First-principles data

## TlCu2TaS4 (thallium copper tantalum sulfide) (#40), -2.4% (001) biaxial strain
PBEsol results
unit-cell edge length a: 7.113 Å
unit-cell parameter b: 17.54 Å
lattice constant c: 5.510 Å
density ρ: 6.190 g/cc
nearest-neighbor distance averaged over all atoms: 2.400 Å
minimum first-shell distance around Tl: 3.165 Å
expt.: TlCu2TaS4 (Ama2): a = 7.387, b = 18.092, c = 5.523 Å (diffraction, on the paper's own axes)

## YNbO4 (P2/c), +2.4% biaxial strain in the (001) plane
PBEsol results
unit-cell edge length a: 5.213 Å
unit-cell parameter b: 5.526 Å
lattice constant c: 5.198 Å
density ρ: 5.488 g/cc
nearest-neighbor distance averaged over all atoms: 1.975 Å
minimum first-shell distance around Y: 2.277 Å
expt.: unstrained YNbO4 (β-fergusonite, C2/c): density 5.57 g/cm³ (calculated from cell)

## ordered Si0.5Ge0.5 (#44)
HSE06 results
calculated lowest direct bandgap: 0.994 eV

## Ba2NF (#164)
PBE results
harmonic average of the effective mass of holes over crystal directions: 2.301 mₑ

## As3Sb (#6), [001] axis strained uniaxially by -1.6%
PBEsol results
distance from Sb to its farthest first-shell neighbor: 3.033 Å
mean lateral strain ε_lat: 0.106 %

## Bi4O3S3 (#5)
r2SCAN+D3(BJ)-ATM results
harmonic average of the effective mass of holes over crystal directions: 0.719 mₑ

## cadmium tetraphosphide (CdP4) (#14), [001] axis strained uniaxially by +2.25%
HSE06 results
calculated energy gap: 0.97 eV
expt.: unstrained CdP4 (monoclinic, P21/c): band gap 1.0 eV

## TiMo intermetallic (#166)
PBEsol results
cell volume per atom: 15.7 Å^3/atom